DFT results

* Fe6Co3Pt2Ni in #99, point defect Ir_Co (14-fold site), 16.7% Ir-doped: DFT-PBEsol lattice parameter a 2.672 angstrom, c 20.10 angstrom, mean dopant-site bond length (CN = 14) 2.670 angstrom, ΔV_atom/V_atom 1.425 %
* Sb2STe2 in #166: r2SCAN+D3(BJ) lattice parameter a 4.153 angstrom, c 29.91 angstrom [experiment: a = 4.168, c = 29.483 Å]